When AsGa (+2% biaxial strain in the (110) plane) is calculated with DFT-PBEsol, the density is 5.141 g/cm³, the mean distance to the nearest neighbour is 2.464 Å, the shortest distance from Ga to its first shell of neighbours is 2.464 Å, the longest distance from Ga to its first shell of neighbours is 2.488 Å and the strain normal to the (110) plane is -0.984 %. As measured, unstrained AsGa (F-43m) has a density of 5.3161 g/cm³ (298 K, given as specific gravity).
We ran DFT-PBEsol on KLiSe6Ta2 in R3 and found that its density is 6.215 g/cm³, its mean distance to the nearest neighbour is 2.561 Å, its lattice constant a is 6.922 Å, its lattice constant c is 17.03 Å and its mean distance from the Se site to its first shell of neighbours is 2.622 Å.
We ran rev-vdW-DF2 on BSb in Fmm2 and found that its density is 4.788 g/cm³, its mean distance to the nearest neighbour is 2.149 Å, its lattice constant a is 3.750 Å, its lattice constant c is 6.445 Å and its mean distance from the Sb site to its 3 nearest neighbours is 2.157 Å.
We ran DFT-PBEsol on GeNb in Fm-3m and found that its density is 7.832 g/cm³, its mean distance to the nearest neighbour is 2.599 Å, its lattice constant a is 5.197 Å and its mean distance from the Nb site to its 6 nearest neighbours is 2.599 Å.
When O6SeSr2Te in Pm is calculated with DFT-PBEsol, the density is 5.051 g/cm³, the mean distance to the nearest neighbour is 1.963 Å, the lattice constant a is 4.356 Å, the lattice constant b is 5.640 Å, the lattice constant c is 6.679 Å and the β of the conventional cell is 106.8 °.
We ran DFT-PBE on FeLaO6Sc2 in R32 and found that its density is 4.932 g/cm³, its mean distance to the nearest neighbour is 2.021 Å, its lattice constant a is 5.571 Å, its lattice constant c is 14.30 Å and its mean distance from the Fe site to its 3 nearest neighbours is 1.916 Å.
We ran DFT-PBEsol on C3Si2Sn in I-4m2 and found that its density is 4.860 g/cm³, its mean distance to the nearest neighbour is 1.947 Å, its lattice constant a is 3.230 Å, its lattice constant c is 13.82 Å and its mean distance from the Sn site to its 4 nearest neighbours is 2.129 Å.
We ran PBE+D3(BJ) on As2Cl2ScV in Pm and found that its density is 4.120 g/cm³, its mean distance to the nearest neighbour is 2.426 Å, its lattice constant a is 6.032 Å, its lattice constant b is 3.449 Å, its lattice constant c is 6.133 Å and its β of the conventional cell is 90.80 °.
When AuGe2 in Fm-3m is calculated with DFT-PBEsol, the density is 9.542 g/cm³, the mean distance to the nearest neighbour is 2.684 Å, the lattice constant a is 6.199 Å and the mean distance from the Ge site to its 4 nearest neighbours is 2.684 Å.
We ran DFT-PBE on SiNb2N3 in P-3m1 and found that its density is 7.215 g/cm³, its mean distance to the nearest neighbour is 2.072 Å, its lattice constant a is 2.860 Å, its lattice constant c is 16.63 Å and its mean distance from the Si site to its 6 nearest neighbours is 1.940 Å.
When MoRu in P4/mmm is calculated with DFT-PBEsol, the density is 11.40 g/cm³, the mean distance to the nearest neighbour is 2.719 Å, the lattice constant a is 2.744 Å, the lattice constant c is 3.808 Å and the mean distance from the Mo site to its 14 nearest neighbours is 2.882 Å.
We ran DFT-PBEsol on Cu2InO4Sc in P-3m1 and found that its density is 5.598 g/cm³, its mean distance to the nearest neighbour is 1.897 Å, its lattice constant a is 3.244 Å, its lattice constant c is 11.42 Å and its mean distance from the Sc site to its 6 nearest neighbours is 2.118 Å.
We ran DFT-PBEsol on BaO3Ta in Pm-3m and found that its density is 9.018 g/cm³, its mean distance to the nearest neighbour is 2.204 Å, its lattice constant a is 4.070 Å and its mean distance from the Ta site to its 6 nearest neighbours is 2.035 Å.
When Sc2SeTe2 in R-3m is calculated with PBE+D3(BJ), the density is 5.437 g/cm³, the mean distance to the nearest neighbour is 2.816 Å, the lattice constant a is 3.930 Å, the lattice constant c is 29.05 Å and the mean distance from the Sc site to its 6 nearest neighbours is 2.816 Å.
We ran DFT-r2SCAN on Hg5S4Se in Cm and found that its density is 7.489 g/cm³, its mean distance to the nearest neighbour is 2.578 Å, its lattice constant a is 14.05 Å, its lattice constant b is 4.235 Å, its lattice constant c is 10.37 Å and its β of the conventional cell is 119.6 °.
When Ge4Se7Sn3 in C2/m is calculated with DFT-PBE, the density is 5.737 g/cm³, the mean distance to the nearest neighbour is 2.844 Å, the lattice constant a is 17.97 Å, the lattice constant b is 4.114 Å, the lattice constant c is 10.14 Å and the β of the conventional cell is 112.2 °.
We ran DFT-PBE on MgSeTe2Zn2 in P3m1 and found that its density is 4.678 g/cm³, its mean distance to the nearest neighbour is 2.629 Å, its lattice constant a is 4.336 Å, its lattice constant c is 10.67 Å and its mean distance from the Zn site to its 4 nearest neighbours is 2.641 Å.
When ordered Mo0.5W0.5Se2 in P-6m2 is calculated with PBE+D3(BJ), the density is 8.197 g/cm³, the mean distance to the nearest neighbour is 2.533 Å, the lattice constant a is 3.288 Å, the lattice constant c is 12.89 Å and the mean distance from the Mo site to its 6 nearest neighbours is 2.529 Å.
When GeO6TiZr in P3m1 is calculated with DFT-PBE, the density is 5.641 g/cm³, the mean distance to the nearest neighbour is 2.039 Å, the lattice constant a is 3.530 Å, the lattice constant c is 8.396 Å and the mean distance from the Ge site to its 8 nearest neighbours is 2.094 Å.
We ran DFT (LDA) on IrMo2 in Fm-3m and found that its density is 12.17 g/cm³, its mean distance to the nearest neighbour is 2.572 Å, its lattice constant a is 5.940 Å and its mean distance from the Ir site to its 8 nearest neighbours is 2.572 Å.
We ran DFT-PBE on AsGaInP in Pm and found that its density is 4.825 g/cm³ and its mean distance to the nearest neighbour is 2.472 Å.
We ran DFT-PBEsol on zinc-blende GaN in F-43m (remark: doubtful) and found that its density is 6.117 g/cm³. Experimentally, GaN (F-43m) has a density of 6.095 g/cm³ (zincblende).
We ran DFT-PBE on Mn3NiPdPt in Pmm2 (remark: not the ground state) and found that its density is 10.15 g/cm³, its mean distance to the nearest neighbour is 2.640 Å, its lattice constant a is 2.941 Å, its lattice constant b is 3.288 Å, its lattice constant c is 8.876 Å and its mean distance from the Mn site to its 12 nearest neighbours is 2.755 Å.
When Cu4Pb2Zr3 in P-62m is calculated with DFT-PBEsol, the density is 9.726 g/cm³, the mean distance to the nearest neighbour is 2.579 Å, the lattice constant a is 6.641 Å, the lattice constant c is 4.212 Å and the mean distance from the Pb site to its 9 nearest neighbours is 2.853 Å.
We ran rev-vdW-DF2 on C2Ge2Si3Zr in P3m1 and found that its density is 4.588 g/cm³, its mean distance to the nearest neighbour is 2.087 Å, its lattice constant a is 3.170 Å, its lattice constant c is 14.34 Å and its mean distance from the Zr site to its first shell of neighbours is 2.398 Å.
When Ge2Pd in Cmce is calculated with DFT-r2SCAN, the density is 8.016 g/cm³, the mean distance to the nearest neighbour is 2.581 Å, the lattice constant a is 11.62 Å, the lattice constant b is 5.999 Å, the lattice constant c is 5.984 Å and the mean distance from the Pd site to its 9 nearest neighbours is 2.649 Å.
We ran DFT-PBE on CoPt2Si6 in I4/mmm and found that its density is 7.568 g/cm³, its mean distance to the nearest neighbour is 2.415 Å, its lattice constant a is 3.919 Å, its lattice constant c is 17.65 Å and its mean distance from the Pt site to its 8 nearest neighbours is 2.504 Å.
When HfReS2Se2 in P3m1 is calculated with PBE+D3(BJ), the density is 7.915 g/cm³, the mean distance to the nearest neighbour is 2.508 Å, the lattice constant a is 3.432 Å, the lattice constant c is 12.07 Å and the mean distance from the Hf site to its 6 nearest neighbours is 2.586 Å.
When O6RuSr2Ta in P4/mmm is calculated with DFT-r2SCAN, the density is 7.180 g/cm³, the mean distance to the nearest neighbour is 2.119 Å, the lattice constant a is 4.005 Å, the lattice constant c is 7.976 Å and the mean distance from the Ru site to its 6 nearest neighbours is 2.016 Å.
We ran DFT-PBE on INSr2 in R-3m and found that its density is 4.767 g/cm³, its mean distance to the nearest neighbour is 2.879 Å, its lattice constant a is 4.031 Å, its lattice constant c is 23.48 Å and its mean distance from the I site to its 6 nearest neighbours is 3.480 Å. Experiment gives INSr2 (R-3m) a = 4.01 Å (powder diffraction).
We ran DFT-PBEsol on rocksalt BaS in Fm-3m and found that its density is 4.434 g/cm³, its mean distance to the nearest neighbour is 3.166 Å, its lattice constant a is 6.331 Å and its mean distance from the Ba site to its 6 nearest neighbours is 3.166 Å. In the lab, BaS (Fm-3m) shows a density of 4.25 g/cm³ (cubic, 298 K) and a = 6.388 Å (NaCl type, 294 K).
When cubic F3MgNa is calculated with DFT-PBEsol, the density is 2.924 g/cm³, the mean distance to the nearest neighbour is 2.111 Å, the lattice constant a is 3.898 Å and the shortest distance from Mg to another atom is 1.949 Å. In experiments on it, a = 3.96 Å (cubic perovskite, above 900 C). In experiments on F3MgNa (neighborite, perovskite type, Pcmn, Pnma), the density is 3.058 g/cm³ (X-ray density).